Computed values

formula; space group; system; functional; remark; result; measured
Hf₂TiCN₂; #139; -; PBE; -; atomic volume 11.4 Å³/atom; -
rock salt PbSe (1 1 0) surface; -; 8.7 Å film; HSE06@PBE; -; electron affinity 3.41 eV; PbSe (Fm-3m): electron affinity 4.2 eV
MgZn₂Si₃N₆; #8; -; r2SCAN+rVV10; -; ZnSiN₂–MgSiN₂ mixing energy (R3m endmembers as reference) -7.585 meV atom⁻¹; -
Au2In3Sb; R3m; neutral Au vacancy (next to 7 In and 1 Sb), under +2% of biaxial strain in the (0001) plane (on the ordered crystal's own axes), 24-atom cell; optB88-vdW; doubtful; average DOS within approximately ±0.4 eV of the Fermi level 0.371 states/eV per atom; -
Y₂ScGaN₄; #160; -; r2SCAN+rVV10; -; E_f -1.56 eV atom⁻¹; -
Mo₃Sn; -; (0001) surface slab, about 9 Å thick, with Cd for the outermost Sn; PBEsol; -; WF 5.04 eV; -
LiPt7; Fm-3m; Ag substituting for Pt (next to 2 Li and 10 Pt), 1 in 28; LDA; doubtful: it includes the strain energy of another functional's geometry; substitutional energy 0.57 eV; -
Pt; -; -; PBE; doubtful; average DOS within approximately ±0.4 eV of the Fermi level 1.546 states/eV per atom; -
MnFe₂Ni₃ (1 1 0) surface; #47; 8.1 Å film; PBE; -; WF 4.62 eV; -
BiSb₃Te₆; #8; nanosheet, 1 layer; PBE+D3(BJ); -; cleaving energy 0.65 J m⁻²; -
4H-SiC; P63mc; Ga substituting for Si (site 2 of 2), 1 in 16; PBEsol; -; "unit cell dimension a 3.086 Å; lattice parameter c 10.16 Å; average bond length at the dopant site (4 nearest neighbors) 1.989 Å; lattice volume change on a per-atom basis 1.151 %"; -
zinc-blende SiGe; F-43m; Al substituting for Si, 1 in 16; SevenNet-0 (machine-learned potential); -; substitutional energy -0.02 eV; -
Mo₄SSe₇; #6; neutral molybdenum interstitial (Moᵢ), 24-atom cell; PBE+D3(BJ); -; largest host-atom relaxation distance 0.994 Å; -
half-Heusler NiMnSb (1 1 0) surface; #216; 10.3 Å film; PBEsol; -; WF 4.52 eV; -
L12 Pt₃Pb; -; antimony substitutional on lead (Sb_Pb), 1 in 8; PBEsol; -; average DOS within approximately ±0.4 eV of the Fermi level 0.367 states/eV per atom; -
MnFeCo (11-20) surface; #156; 4.8 Å film; PBE; doubtful; average DOS within approximately ±0.2 eV of the Fermi level 1.766 states/eV per atom; -
TiSnGe2O8; Cmmm; neutral Sn-on-Ge antisite, 24-atom cell, from the pure elements; LDA; -; E_form 0.60 eV; -
AgCuAl₂ (1 1 0) surface; #99; 7.9 Å film; PBE+D3; -; average DOS within approximately ±0.2 eV of the Fermi level 0.382 states/eV per atom; -
Tl₂Ga₂STe₃; #63; -; MACE-MPA-0 (machine-learned potential); -; E_f -0.44 eV atom⁻¹; -
2H-WTe₂; #194; nanosheet, 3 layers; vdW-DF2; -; electron affinity 3.92 eV; -
NiSi2; Fm-3m; -; PBEsol; -; average DOS within approximately ±0.4 eV of the Fermi level 0.293 states/eV per atom; -
Mg₂Pt₃O₈ (0001) surface; #166; 9.7 Å film; PBE; -; ionization energy 7.25 eV; -
Ti₅CN₄; #12; -; LDA; -; average DOS within approximately ±0.4 eV of the Fermi level 0.339 states/eV per atom; -
wurtzite CdS (11-20) surface; #186; 8.3 Å film; PBEsol; -; electron affinity 4.26 eV; CdS (P63mc): electron affinity 4.8 eV (single crystal, photoemission)
ScGe₂SbS₅; #156; nanosheet, 1 layer; rev-vdW-DF2; doubtful; ionization energy 6.59 eV; -
RuNiAl₂ (1 1 0) surface; #123; 8.4 Å film; PBEsol; -; surface energy γ 2.20 J m⁻²; -
AuBr; P42/ncm; sheet, 1 layer; PBE+D3(BJ); -; "thickness excluding van der Waals radii 4.074 Å; unit cell dimension a 5.783 Å; lattice parameter b 5.969 Å"; -
Nb2C; P-3m1; -; LDA; doubtful: it includes the strain energy of another functional's geometry; E_f -0.52 eV atom⁻¹; Nb2C (α, orthorhombic): formation enthalpy -186.3 kJ/mol
Ga₂AlN₃; #8; neutral aluminum interstitial (Alᵢ), 36-atom cell, from the pure elements; PBEsol; -; E_form 7.20 eV; -
Y2Sc2Si3; P-6m2; (11-20) surface, 11.8 Å film; PET-OMat-S (machine-learned potential); -; surface energy γ 0.93 J m⁻²; -
GaAlP₂ (0 1 0) surface; #26; 20.2 Å film; r2SCAN; -; electron affinity 4.05 eV; -
In₅P₄As (1 0 0) surface; #44; 8.5 Å film; PBE; -; electron affinity 4.04 eV; -